Calculated properties

formula & symmetry & system & expt. & method & remark & result \\
\hline
NaYAsBr & P4/mmm & -1% biaxial strain in the (001) plane & - & optB88-vdW & doubtful & DOS near EF (about ±0.2 eV) 0.028 states/eV per atom \\
tetragonal SrRuO3 & I4/mcm, no. 140 & - & SrRuO3 (Pnma): ordered moment = 1.4 μB (for Ru, at a low temperature, by neutron diffraction, on a powder) & PBE & - & DOS near EF (about ±0.2 eV) 0.463 states/eV per atom; spin polarisation near the Fermi level -26.43 %; largest atomic spin magnetic moment 1.182 Bohr magnetons \\